Computed values

Formula & Symmetry & Case & Functional & Remark & Result & experiment \\
\hline
rhombohedral ordered PbS0.2Se0.8 & R-3m & - & DFT-PBEsol & - & density 8.259 g/cm^3; average nearest-neighbor distance 3.022 angstrom; a 4.286 angstrom; unit-cell parameter c 52.48 angstrom; average nearest-neighbor distance at the 6-coordinate Pb site 3.031 angstrom & - \\
orthorhombic TaW2MoS8 & Pmm2 & [100] axis strained uniaxially by +0.8% & PBE+D3(BJ) & - & a 3.218 angstrom; lattice parameter b 11.97 angstrom; unit-cell parameter c 5.525 angstrom; density 7.030 g/cm^3; average nearest-neighbor distance 2.413 angstrom; minimum distance from W to its nearest neighbors 2.404 angstrom & - \\
InF & - & two-dimensional structure & GLLB-SC & - & electron effective mass 0.48 m0 & - \\
cubic perovskite LaAlO3 & - & biaxial ε∥ = +1.5%, (111) plane & PBE+D3(BJ) & - & volume 11 Å³ per atom & unstrained LaAlO3 (Pm-3m): volume 11.08 Å³/atom (diffraction) \\
tetragonal TiTaAl6 & P4/mmm & - & DFT (LDA) & - & density of states at the Fermi level 0.269 states/eV per atom & - \\
alpha-Ti & P63/mmc & - & DFT (r2SCAN) & without LO-TO splitting & top zone-centre optical mode 171 cm-1 & - \\
tetragonal Ta2S5 & I4/mmm & at 3 GPa & MACE-MPA-0 (machine-learned potential) & - & volume 33 Å³ per atom & - \\
tetragonal PbCaZr2O6 & P4/mmm & - & DFT (r2SCAN) & - & a 4.133 angstrom; unit-cell parameter c 8.274 angstrom; density 6.177 g/cm^3; average nearest-neighbor distance 2.227 angstrom & - \\
rhombohedral KNbSe3 & R3m & - & DFT (r2SCAN) & - & electron effective mass 0.43 m0 & - \\
trigonal MnVPSb & P3m1 & at 2 GPa & DFT-PBEsol & - & net magnetic moment μ 0.4 μB/atom & - \\
monoclinic ordered Sc0.25Ga0.25Al0.5N & Cm & - & DFT-PBEsol & - & hole conductivity effective mass (directional harmonic mean) 2.243 m0 & - \\
monoclinic ordered CdS0.5Se0.5 & Cm & applied [100]–[010] shear of +4.5% & GLLB-SC & - & hole conductivity effective mass (directional harmonic mean) 0.373 m0 & - \\
rhombohedral ordered Hg0.5Zn0.5S & R3m & - & PBE+D3(BJ) & - & theoretical Eg^dir 0.385 eV & - \\
tetragonal ordered Mg0.2Zn0.8S & I-4m2 & - & B3LYP & - & theoretical Eg^dir 3.665 eV & - \\
monoclinic CoPd2Ni & Cm & - & LDA (VWN) & - & net magnetic moment μ 0.8 μB/atom & - \\
orthorhombic Pb2BiNbO6 & Amm2 & biaxial ε∥ = -2%, (010) plane & DFT-PBE & - & volume 18 Å³ per atom & - \\